DFT results

Compound	Symmetry	Case	Functional	Remark	Result	experimental value
monoclinic hafnium dioxide	#14	[001] axis strained uniaxially by +3%	DFT-r2SCAN	-	cell volume per atom 11.6 Å³/atom	unstrained HfO2 (P21/c): volume 11.53 Å³/atom (diffraction)
CaPdZn$_6$	#123	-	DFT (LDA)	-	cell volume per atom 17.0 Å³/atom	-
BaRaCaWO6	F-43m	-	vdW-DF2	-	ΔE$_f$ -3.19 eV atom⁻¹	-
K$_2$Pb$_2$S$_3$	#12	-	DFT-r2SCAN	-	cell volume per atom 33.0 Å³/atom	-
monoclinic calcium acetylide-II	-	-	DFT-HSE06	-	average Ca-site bond length (8 nearest neighbors) 2.715 Å	-
PoTeSe$_4$	#5	-	DFT (LDA)	doubtful: it relaxed to a cell whose proportions differ from the given one's by over 8%	ΔE$_f$ -0.03 eV atom⁻¹	-
BaMg$_2$Ag$_4$	#139	-	DFT-r2SCAN	-	density 6.540 g cm⁻³; average nearest-neighbor distance ⟨d$_{NN}$⟩ 2.897 Å; lattice constant a 7.347 Å; lattice parameter c 5.809 Å; average Ba-site bond length (20 nearest neighbors) 3.629 Å	-
Ti$_5$W	#123	-	DFT-r2SCAN	-	computed E$_{gap}$ 0.00 eV	-